Simulation summary

Mo3 Nb1 S6 Se6 W2 (P-62m)
functional: GFN1-xTB (tight binding)
volume: 18.0 Å³ per atom

O6 Ru1 Sn1 Sr2 (I4/m), [110] axis strained uniaxially by -0.75%
functional: PBE
remark: not the ground state
volume: 13.1 Å³ per atom

ordered In0.6Ga0.4As (R3m), +1.6% equibiaxial strain in (11-20)
functional: PET-OMat-S (machine-learned potential)
volume: 28.0 Å³ per atom

SiO2 (silica) (P6222)
functional: CHGNet 0.3.0 (machine-learned potential)
volume: 14.1 Å³ per atom
measured: volume = 13.23 Å³/atom (diffraction)